W2MoReTe8 (Pm), -0.8% biaxial strain in the (001) plane by PBE+D3(BJ) -> DOS within ~0.4 eV of EF 0.373 states/eV per atom, energy relative to the unstrained structure 1.483 meV atom⁻¹, mean biaxial stress (tension positive) -1.216 GPa
LaYAl2O6 (R32), +2.4% biaxial strain in the (0001) plane by PBE -> atomic volume 11.2 Å³/atom
FeNbAs2Cl2 (P-6m2), +2% biaxial strain in the (0001) plane by PBE -> DOS within ~0.2 eV of EF 0.568 states/eV per atom, spin polarization near the Fermi level 24.70 %, maximum local spin moment 0.534 μ_B
LuAlN2 (I41/amd) by PET-OMat-S (machine-learned potential) -> E_form -1.41 eV atom⁻¹
Pb4Sn3Ge (P-43m) by MACE-MPA-0 (machine-learned potential) -> B0 28 GPa
MnFePd6 (Fm-3m) by PW91 -> DOS within ~0.2 eV of EF 0.866 states/eV per atom, spin polarization near the Fermi level -25.39 %, maximum local spin moment 3.851 μ_B
MgZnO2 (P4/mmm), -0.8% uniaxial strain along [110] by PBEsol -> energy relative to the unstrained structure 0.490 meV atom⁻¹, uniaxial stress σ (positive in tension) -1.625 GPa
W3Nb2 (I4/mmm) by PET-OMAD-S (machine-learned potential) -> GH 82.46 GPa, Young's modulus E in the Hill approximation 220.7 GPa, elastic modulus C11 351.9 GPa, elastic modulus C12 174.8 GPa, elastic modulus C13 164.1 GPa, elastic modulus C33 339.7 GPa
SrCu2O3 (Cmmm), -1% biaxial strain in the (001) plane by SevenNet-l3i5 (machine-learned potential) -> energy relative to the unstrained structure 3.094 meV atom⁻¹, mean biaxial stress (tension positive) -3.693 GPa
Bi3SbTe6 (R3m) by PBE+D3(BJ) -> a-axis lattice constant 4.359 Å, lattice constant c 60.32 Å, ρ 7.601 g/cm3, average distance from each atom to its closest neighbor 3.083 Å
Mg2SSe (P-4m2), -2% biaxial strain in the (001) plane by PBEsol -> static dielectric constant ε0 6.9
VPt2NiSi2 (Pmc21) by SevenNet-0 (machine-learned potential) -> softest optical mode frequency at q = 0 (negative if unstable) -39.74 cm^-1
C, sheet, +0.8% biaxial strain in its plane by GFN1-xTB (tight binding) -> energy relative to the unstrained structure 4.916 meV atom⁻¹, mean in-plane stress (σxx + σyy)/2 (negative in compression) 3.693 N/m
Li2NiAlO4 (C2/m), -3% biaxial strain in the (001) plane by PET-OMat-S (machine-learned potential) -> energy relative to the unstrained structure 7.495 meV atom⁻¹, mean biaxial stress (tension positive) -3.318 GPa
GaN (P63/mmc) by RPBE (remark: without LO-TO splitting) -> highest phonon wavenumber at q = 0 (without LO–TO splitting) 559 cm^-1 [measured: GaN (F-43m): highest zone-centre phonon = 552 cm⁻¹]
WMoS4, nanosheet, +1% uniaxial strain along a shortest lattice vector by HSE06@PBE -> CBM depth below vacuum 3.66 eV